Simulation summary

| Formula | Symmetry | Method | Atomic volume [Å3/atom] | experiment |
|---|---|---|---|---|
| HfLu3K3RbO7N | Pmn2_1 | r2SCAN meta-GGA | 15 | - |
| half-Heusler NiFeSb | - | r2SCAN meta-GGA | 16 | - |
| MnB | Cmcm | r2SCAN meta-GGA | 8 | MnB (Pnma): volume 8.59 Å³/atom (300 K, diffraction) |
| ordered ZrTe0.25Se1.75 | P3m1 | r²SCAN+rVV10 | 26 | - |